We ran r²SCAN on Li$_{5}$CoNi$_{2}$Si$_{4}$ in No. 164 and found that its volume per atom is 11.6 Å3/atom.

We ran a learned potential, on a structure that the potential relaxed and DFT didn't on Co$_{3}$P$_{2}$O$_{8}$ in No. 212 and found that its volume after relaxation with a machine-learning interatomic potential instead of DFT is 9.86 Å3/atom, its MLIP formation energy (MLIP-relaxed structure, no DFT relaxation) is -2.026 eV per atom and its machine-learned force field energy above the hull of competing phases (MLFF-optimised geometry, not optimised by DFT) is 57 meV/atom. In the lab, Co3P2O8 (P21/c) shows a volume of 11.17 Å³/atom (diffraction).

We ran GGA-PBE on arsenious oxide (As$_{2}$O$_{3}$) in No. 13 and found that its net spin moment is 0.00 μB/atom.

When SrAcCo$_{2}$O$_{6}$ in No. 123 is calculated with r²SCAN, the net spin moment is 0.52 μB/atom.

We ran r2SCAN+rVV10 on BaZr$_{2}$N$_{3}$I in No. 129 and found that its calculated density is 5.90 g/cm3, its E$_{compound}$ − E$_{competing}$ phases is 110 meV/atom, its E$_{coh}$ is 6.02 eV per atom and its DOS(E$_{F}$) is 0.19 per eV per atom.

When Cs$_{3}$Sn$_{2}$Br$_{7}$ in No. 139 is calculated with r2SCAN+rVV10, the calculated density is 4.09 g/cm3, the E$_{compound}$ − E$_{competing}$ phases is 9 meV/atom and the E$_{coh}$ is 3.10 eV per atom.

We ran GGA-PBE on DyIr₂Sb in P6₃/mmc (remark: 4f levels left out) and found that its calculated bandgap energy is 0.00 eV.

When CaTl$_{2}$Pb$_{2}$ in No. 65 is calculated with r2SCAN+rVV10, the net spin moment is 0.00 μB/atom.

When LTO lanthanum copper oxide is calculated with r2SCAN+rVV10, the volume per atom is 13.4 Å3/atom. In the lab, it shows a volume of 13.63 Å³/atom (diffraction).

When Ti$_{2}$Co in No. 140 is calculated with r²SCAN, the formation energy is -0.17 eV per atom.

When demicheleite-(I) (bismuth thioiodide) is calculated with rev-vdW-DF2, the net spin moment is 0.00 μB/atom.

We ran r²SCAN on LiTlO$_{2}$ in No. 92 and found that its net spin moment is 0.00 μB/atom.

We ran r2SCAN+U on NaV4O8 in Pm and found that its calculated density is 4.33 g/cm3.

We ran HSE06 on LuMoO$_{4}$(IO$_{3}$) in No. 143 and found that its calculated bandgap energy is 5.76 eV.

We ran r²SCAN on titanium(II) telluride (TiTe) in No. 129 (remark: the magnetic order is undecided) and found that its maximum on-site magnetic moment is 1.50 Bohr magnetons, its saturation magnetisation μ_0M_s is 0.38 T, its absolute DOS spin polarization at E$_{F}$ is 90 % and its FM stabilisation energy against the most favourable competing order is 2 meV per magnetic atom.

We ran r2SCAN+D3 on (NHCl$_{2}$)(Cl$_{2}$) in No. 12 and found that its net spin moment is 0.00 μB/atom.